Calculations on CdZn3W4S16 (cadmium zinc tungsten sulfide) (space group P2, monoclinic) with PBEsol yield a density of 5.504 g/cm^3, a mean NN distance of 2.296 Å, a lattice parameter a of 7.890 Å, a b of 7.286 Å, a lattice parameter c of 8.186 Å and a lattice angle β of the conventional cell of 93.38 degrees.

Calculations on α-GeTe (pressurized to 2 GPa) with mBEEF yield an atomic volume of 25.4 Å^3/atom. Experiment gives GeTe (Fm-3m) at ambient pressure a volume of 27.16 Å³/atom (diffraction).

With r2SCAN, we obtain for TiCuB (titanium copper boride) (space group P-3m1, trigonal) a calculated electronic band gap of 0.00 eV.

With HSE06, we obtain for HgZn2Te3 (mercury zinc telluride) (space group P3m1, trigonal) a calculated minimum vertical band gap of 1.070 eV.

With HSE06, we obtain for Zn3MgS2Te2 (space group R3m, rhombohedral) a calculated minimum vertical band gap of 1.411 eV and a hole effective mass mh* harmonically averaged over directions of 0.355 m0.

With r2SCAN, we obtain for Pb3SnSTeSe2 (space group Pmm2, orthorhombic) (remark: doubtful) a hole effective mass mh* harmonically averaged over directions of 0.124 m0.

Calculations on Ta2WGeSi5 (space group C2) with PBEsol yield an atomic volume of 14.2 Å^3/atom.

Calculations on Co2LaSbAs (space group Fmm2, orthorhombic) with r²SCAN+rVV10 yield an atomic volume of 18.6 Å^3/atom.

With LDA, we obtain for Ga2Tl2S3Te (space group P3m1, trigonal) an atomic volume of 25.5 Å^3/atom.

With PBEsol+D3, we obtain for InAlGa2P3As (space group Pm) a calculated electronic band gap of 1.12 eV.

With SG4, we obtain for RbNaMg2As2 (rubidium sodium magnesium arsenide) (space group P4mm, tetragonal) a B0 of 23 GPa.

With HSE06, we obtain for Rb2Au2HfS4 (space group C222) a calculated electronic band gap of 1.84 eV.

With PET-OMAD-S (machine-learned potential), we obtain for Na2AlGaS4 (sodium aluminum gallium sulfide) (space group I-4, tetragonal) a Hill shear modulus of 13.55 GPa, an E_VRH of 35.95 GPa, an elastic tensor component C11 of 77.35 GPa, an elastic tensor component C12 of 28.35 GPa, an elastic tensor component C13 of 29.66 GPa and an elastic tensor component C33 of 29.17 GPa.

Calculations on ScMnNi2 (space group P4/mmm) with r2SCAN yield a DOS near EF (about ±0.4 eV) of 0.539 states/eV per atom, a spin polarization P close to the Fermi level of -46.01 %, a max. Γ phonon freq. (computed cell) of 282.7 cm-1 and a largest atomic spin magnetic moment of 3.886 μB.

Calculations on Y2Co4SiGeAs2 (space group Amm2) with optB86b-vdW yield a magnetic moment per atom of 0.24 Bohr magnetons per atom.

Calculations on ScWV4 (space group F-43m) with PET-OMAD-S (machine-learned potential) (remark: without LO-TO splitting) yield a highest-frequency Γ mode without LO–TO splitting of 363 cm-1.

Calculations on Pb5Hg2S4Se3 (space group R3m, rhombohedral) with BEEF-vdW (remark: doubtful: it includes the strain energy of another functional's geometry) yield a ΔHf of -0.37 eV/atom.

With HSE06, we obtain for YZrIn4 (space group F-43m) a DOS near EF (about ±0.2 eV) of 0.400 states/eV per atom, a Hill shear modulus of 47.51 GPa, an E_VRH of 118.7 GPa, an elastic tensor component C11 of 144.9 GPa, an elastic tensor component C12 of 45.73 GPa and an elastic tensor component C44 of 46.17 GPa.

With HSE06+BSE, we obtain for Sr2ZrSnO6 (strontium zirconium tin oxide) (space group C2/m, monoclinic) a RI at 589 nm (incl. excitons) of 2.102.

Calculations on HfO2 (hafnium oxide) (space group Pca21, orthorhombic) (+2.4% shear deformation between [100] and [010]) with BEEF-vdW yield a calculated electronic band gap of 4.44 eV. When unstrained HfO2 (phase not stated) is measured, the band gap is 5.65 eV (300 K).

Calculations on NbRu2In intermetallic (space group I4/mmm, tetragonal) with HSE12s yield an atomic volume of 15.6 Å^3/atom.

With LDA, we obtain for Ge3Si11 (space group R3m, rhombohedral) a conduction-band effective mass of 0.26 m0.

Calculations on Li2GeS3 (space group Imm2, orthorhombic) with PBEsol yield a ΔHf of -0.90 eV/atom.

Calculations on Ac4N2O2BrCl (space group Cm, monoclinic) with MACE-MPA-0 (machine-learned potential) yield an elastic-constant Debye temperature TD of 214.5 K.